HSE06 gives Rb substituting for Ba in Ba2BiTaO6 in R-3 (1 in 6) a theoretical largest gap near E<sub>F</sub> of 3.036 eV, a theoretical E<sub>LUMO</sub> − E<sub>HOMO</sub> of 0.478 eV and a maximum atom-resolved spin moment of 0.170 Bohr magnetons. As measured, Ba2BiTaO6 (R-3) has a band gap of 3.2 eV (film, 40 nm, optical absorption).
rMS-RPBEl predicts that orthorhombic Cs<sub>4</sub>H<sub>3</sub>Br in Pmmm (remark: doubtful) has a hole eff. mass (directional harmonic avg.) of 1.102 m₀.
HSE06 gives the (100) surface of FeIr2 in C2/m (4.7 Å film) (remark: not the ground state) an average DOS within approximately ±0.2 eV of the Fermi level of 0.475 states/eV per atom, a spin polarisation near the Fermi level of -6.67 % and a maximum atom-resolved spin moment of 3.487 Bohr magnetons.
PBEsol gives the (010) surface of Ag2TeS2Se in Cmc21 (4.2 Å film) an E<sub>surf</sub> of 0.14 J/m^2.
PBEsol gives orthorhombic Cs<sub>2</sub>Pd<sub>3</sub>S<sub>4</sub> in Fmmm a ΔE<sub>f</sub> of -0.82 eV atom⁻¹.
PBEsol gives Cu3Ag2Al4 in Imm2 an average DOS within approximately ±0.4 eV of the Fermi level of 0.310 states/eV per atom and a mixing energy relative to Cu<sub>5</sub>Al<sub>4</sub> and Ag<sub>5</sub>Al<sub>4</sub> in the I4/mmm structure of 37.91 meV atom⁻¹.
r²SCAN+SOC predicts that orthorhombic Ta<sub>8</sub>NiB<sub>6</sub> in Amm2 (close dopant pair) has an average DOS within approximately ±0.4 eV of the Fermi level of 0.343 states/eV per atom.
HSE06 gives the (11-20) surface of CrWN2 in R3m (8.5 Å film) (remark: not the ground state) a magnetization M of 0.83 μB per atom.
SevenNet-l3i5 (machine-learned potential) predicts that monoclinic ordered Zr<sub>1.5</sub>Ti<sub>0.5</sub>B in Cm has a polycrystalline shear wave velocity of 2.979 km/s and a θ<sub>D</sub>^el of 393.3 K.
r²SCAN predicts that a neutral missing F atom (site 3 of 3) in triclinic PdGaF<sub>6</sub> in P-1 (periodic cell with 32 atoms) has a maximum displacement of a host atom from its unrelaxed position of 0.734 Å.
MS1 gives the (001) surface of NaFeGe2O6 in C2/c (5.3 Å film) (remark: not the ground state) a CBM depth below vacuum of 5.67 eV.
r²SCAN predicts that the monoclinic Fe<sub>3</sub>Co<sub>2</sub>Ni<sub>7</sub> (001) surface in C2 (t<sub>film</sub> = 12.1 Å) (remark: doubtful) has a spin polarisation near the Fermi level of -56.22 %.
r²SCANh gives a neutral missing Bi atom in tetragonal LiBaBi in P4/nmm (periodic cell with 24 atoms) a theoretical largest gap near E<sub>F</sub> of 0.275 eV and a theoretical E<sub>LUMO</sub> − E<sub>HOMO</sub> of 0.000 eV.
PBEsol predicts that Mg4Rh3Cu in I4/mmm has a K<sub>0</sub> of 114 GPa.
PET-MAD-S 1.6 (machine-learned potential) predicts that Ba on the La site (next to 4 Pd and 8 Si) in orthorhombic La<sub>2</sub>PdSi<sub>3</sub> in Fmmm (substitution level 1/8) has a substitution energy E<sub>sub</sub> of 1.02 eV.
SOGGA gives As substituting for Ge (3-fold site) in La2Pt2Ge3 in P21/m (1 in 12) (remark: doubtful: it includes the strain energy of another functional's geometry) a substitution energy E<sub>sub</sub> of -0.26 eV.
r²SCAN predicts that a film, in (100) orientation, of LaRhPdSbAs (approximately 9 Å thick, indexed in the ordered unit cell, with Ni on the outermost Rh sites) has an electron work function of 4.06 eV.
PBEsol+DMFT predicts that the (10-10) surface of TiFeP in P-62m (15.3 Å film) has a theoretical band gap of 0.00 eV.
r²SCAN+rVV10 gives orthorhombic Ti<sub>3</sub>FeN in Cmcm an atomic volume of 12.5 A^3/atom.
PBEsol predicts that the orthorhombic WV<sub>2</sub>IrO<sub>8</sub> (010) surface in Imm2 (t<sub>film</sub> = 9.9 Å) has an average DOS within approximately ±0.2 eV of the Fermi level of 0.369 states/eV per atom, a spin polarisation near the Fermi level of 96.50 % and a maximum atom-resolved spin moment of 1.014 Bohr magnetons.
MN15-L gives Rh substituting for Co in B2 CoAl in Pm-3m (1 in 16) an average DOS within approximately ±0.4 eV of the Fermi level of 0.418 states/eV per atom.
Stillinger-Weber (force field) predicts that monoclinic ordered Hg<sub>0.4</sub>Zn<sub>0.6</sub>Se<sub>0.2</sub>S<sub>0.6</sub>Te<sub>0.2</sub> in Pm has a polycrystalline shear wave velocity of 2.180 km/s and a θ<sub>D</sub>^el of 251.6 K.
r²SCAN gives Cu substituting for Pd (site 2 of 2) in TiPd3 in I4/mmm (1 in 24) an average DOS within approximately ±0.4 eV of the Fermi level of 0.522 states/eV per atom.
r²SCAN+rVV10 gives tetragonal Cu<sub>3</sub>CdSn<sub>2</sub>O<sub>6</sub> in P4mm an atomic volume of 12.7 A^3/atom.